Calculated properties

| Compound | Space group | Case | Theory | Mean atomic volume [A^3/atom] | expt. |
|---|---|---|---|---|---|
| Ta3AlC2 MAX phase | - | (0001) in-plane biaxial strain of +2% | PET-OMAD-S (machine-learned potential) | 13.4 | unstrained Ta3AlC2 (P63/mmc): volume = 13.18 Å³/atom (293 K, diffraction) |
| FeCoMn2 | Fm-3m | - | PET-OMat-S (machine-learned potential) | 11.2 | - |
| MoSi4C5 | P3m1 | +1.6% uniaxial strain along [11-20] | GFN1-xTB (tight binding) | 12.0 | - |
| Y2Sc3Al2N7 | R3m, no. 160 | (0001) in-plane biaxial strain of +0.5% | PET-MAD-S 1.6+D3(BJ) (machine-learned potential) | 11.3 | - |
| MnZrO3 | R-3, no. 148 | - | DFT-r2SCAN | 12.2 | - |
| Ni2In3 | P-3m1 | - | revPBE | 18.8 | volume = 17.65 Å³/atom (diffraction) |
| Hf3S5Se | P3m1, no. 156 | - | PBE+D3(BJ) | 22.1 | - |
| LaSH | P4/nmm | - | PBE+D3 | 17.7 | - |
| RbAu | Pm-3m | +1.5% biaxial strain in the (001) plane | DFT-PBE | 37.7 | unstrained RbAu (Pm-3m): volume = 34.41 Å³/atom (293 K, diffraction) |
| Cd2CrGe2 | Imm2, no. 44 | - | PET-OMat-S (machine-learned potential) | 22.3 | - |
| Cd6SSe5 | P3m1, no. 156 | - | Stillinger-Weber (force field) | 27.2 | - |
| ZrSiO4 (zirconium silicate) | F-43m, no. 216 | (110) in-plane biaxial strain of -0.5% | DFT-PBEsol | 23.3 | unstrained ZrSiO4 (I41/amd): volume = 10.90 Å³/atom (diffraction) |
| FeGeO3 (iron metagermanate) | C2/c, no. 15 | (001) in-plane biaxial strain of +1.5% | DFT-PBE | 12.5 | unstrained FeGeO3 (C2/c): volume = 11.36 Å³/atom (diffraction) |
| Au3AsSe4 | I-42m | - | vdW-DF-C09 | 26.5 | - |
| bcc magnesium | - | - | DFT-PBEsol | 22.5 | Mg (P63/mmc): volume = 23.79 Å³/atom (diffraction) |
| Ga5PAs2Sb2 | R3m, no. 160 | - | DFT-PBEsol | 24.4 | - |
| Ta3TiSi8 | C222, no. 21 | - | MACE-MPA-0 (machine-learned potential) | 14.4 | - |
| TiTaC2 | Pmm2, no. 25 | - | DFT-PBE | 11.2 | - |
| TaNbN2 | C2, no. 5 | -3.6% uniaxial deformation along [100] | DFT-PBE | 10.7 | - |
| Ga3PAs2 | P3m1, no. 156 | - | PBE+D3(BJ) | 22.3 | - |
| Zr2V3C2N3 | I4mm, no. 107 | - | MACE-MPA-0 (machine-learned potential) | 10.7 | - |
| CoPd | R-3m, no. 166 | at 1.5 GPa | MEAM (force field) | 13.1 | - |
| Mg4ZrTiO8 | C2/m, no. 12 | - | MACE-MPA-0+D3(BJ) (machine-learned potential) | 11.4 | - |
| Cr4ZrMo3N8 | Cm, no. 8 | -1.2% uniaxial deformation along [010] | DFT-PBEsol | 9.1 | - |